Calculated properties

At the GGA-PBEsol level, WTiO₄ (Imm2) shows an atomic volume of 16.0 Å^3/atom.
At the GGA-PBEsol level, Sc4In2CN (P-3m1) shows an incompressibility of 99 GPa.
At the GGA-PBEsol level, LaOsSi3 (I4mm) (-1% biaxial strain in the (001) plane) shows a softest optical mode frequency at q = 0 (negative if unstable) of 124.0 cm-1.
At the LAK level, ScTa₂Ru₃ (P4/mmm) (on the lattice of LaTa2Ru3) shows an average DOS within approximately ±0.2 eV of the Fermi level of 0.651 states/eV per atom.
According to PET-OMAD-S (machine-learned potential), Sb₃Al₂AsN₂P₂ (Cm) has an atomic volume of 20.8 Å^3/atom.
At the r²SCAN level, Li₂AgPS₄ (I4̄2m) shows a calculated Eg of 2.47 eV.
According to DFT-LDA, YSc2In2N5 (Cm) (remark: doubtful: it includes the strain energy of another functional's geometry) has an E_form of -1.36 eV per atom.
At the HSE level, Cr₂Sn (I4/mmm) shows an E_form of 1.00 eV per atom.
When unstrained Se (grey (trigonal), P3121) is measured, the band gap is 1.8 eV. According to QSGW, trigonal Se (P3121) (+2.25% shear strain between [0001] and [1-100]) has a calculated Eg of 1.86 eV.
At the RPA@r2SCAN level, SrPtP₂ (P2/m) (remark: doubtful: it includes the strain energy of another functional's geometry) shows an E_form of -0.94 eV per atom.
At the DD-r2SCANH level, Al₃Sb₂As (Cm) shows a calculated Eg of 1.44 eV.
In experiments on TaO2 (I41/a), the volume is 11.31 Å³/atom (diffraction). According to PET-OMAD-S (machine-learned potential), rutile TaO₂ (P4₂/mnm) has an atomic volume of 11.6 Å^3/atom.